Calculated properties

trigonal CdCsPO₄ (space group P3̄) was studied in r2SCAN, where its net spin moment equals 0.0 μB per atom.

triclinic AuAgCs₂Cl₆ (space group P1̄) (element: Au) was studied in PBEsol+U+V (U and V by linear response), where its highest PBEsol+U+V on-site magnetic moment equals 0.00 Bohr magnetons.

Fe3Co3Ge2 (space group P-4m2) was studied in r2SCAN+rVV10, where its largest atomic magnetic moment equals 2.94 Bohr magnetons, its saturation magnetization equals 1.44 T, its abs(P(E_F)) equals 34 % and its energy of the lowest non-ferromagnetic order relative to the ferromagnetic state equals 220 meV per magnetic atom.

Within r2SCAN, monoclinic Ta₆U₂N₉ (space group C2/m) is found to have a formation energy of -1.4 eV per atom.

Within r2SCAN, orthorhombic NaO₂ (space group Pnnm) is found to have a calculated E_g (direct) of 0.77 eV.

Within r2SCAN+rVV10, chalcopyrite FeCuS₂ is found to have a largest atomic magnetic moment of 3.34 Bohr magnetons and a saturation magnetization of 0.00 T. Experimentally, FeCuS2 (I-42d) has an ordered moment of 3.23 μB (chalcopyrite, tetragonal, for Fe, 300 K, powder neutron diffraction).

trigonal Ga₂Ru₃Mo (space group P3̄m1) was studied in r2SCAN, where its net spin moment equals 0.0 μB per atom.

Tl2TeBr6 (space group Fm-3m) was studied in PBE, where its formation energy equals -0.6 eV per atom.

Within r2SCAN+rVV10, tetragonal Be₄Ni₃Mn (space group I4/mmm) is found to have a net spin moment of 0.3 μB per atom.

trigonal BeB₂N₂ (space group P3m1) was studied in HSE06, where its net spin moment equals 0.0 μB per atom.

hexagonal BaCaC₂O₆ (space group P6̄c2) was studied in r2SCAN, where its net spin moment equals 0.0 μB per atom.

Within HSE06, rhombohedral PdCaF₆ (space group R3̄m) is found to have a calculated E_g (direct) of 4.30 eV.

monoclinic InPt₂Na₂ (space group C2/c) was studied in r2SCAN, where its calculated density equals 8.26 g cm⁻³, its cohesive energy E_c equals 3.57 eV per atom and its D(E_F) equals 0.34 per eV per atom.

scheelite-type TcRbO₄ (space group I4₁/a) was studied in QSGW, where its minimum direct band gap (QSGW) equals 7.77 eV.

Mg2C (space group Fm-3m) was studied in r2SCAN, where its ε_∞ (r2SCAN) equals 7.72.

EuYB2O6 (space group Fm-3m) was studied in r2SCAN, where its calculated density equals 7.03 g cm⁻³, its energy above the convex hull of competing phases equals 904 meV atom⁻¹, its cohesive energy E_c equals 5.87 eV per atom and its D(E_F) equals 0.12 per eV per atom.

Within r2SCAN, Ruddlesden–Popper Ti₃La₂K₂O₁₀ is found to have a mean atomic volume of 13 Å³/atom.

Within r2SCAN, hexagonal Ga₂SrN₂ (space group P6₃/mmc) is found to have a calculated electronic band gap of 1.2 eV.

Within r2SCAN, CuAl2-type Fe₂B is found to have a formation energy of -0.2 eV per atom. Experimentally, it has a formation enthalpy of -71.2 kJ/mol (tetragonal).

KAg2BaTe4 (space group I4mm) was studied in r2SCAN+rVV10, where its net spin moment equals 0.0 μB per atom.

Within PBE, Ni2CoGa (space group I4/mmm) is found to have a mean atomic volume of 12 Å³/atom.

Within PBEsol+DMFT at 600 K with a fixed double counting, BaCo3O6 (space group Cmcm) (double counting: fixed, kelvin: 600) is found to have a minimum of the magnetic-ion character at the VBM and at the CBM (DMFT, 0 if gapless or if the gap is set by a wide band) of 0.0 %.

triclinic Ga₂MnZn₂N₅ (space group P1) was studied in HSE06, where its calculated E_g (direct) equals 2.21 eV.

Within PBE, orthorhombic Ir₃OsLa₂Si₄ (space group C222) is found to have a calculated density of 10.77 g cm⁻³, an energy above the convex hull of competing phases of -5 meV atom⁻¹, a cohesive energy E_c of 6.68 eV per atom and a D(E_F) of 0.32 per eV per atom.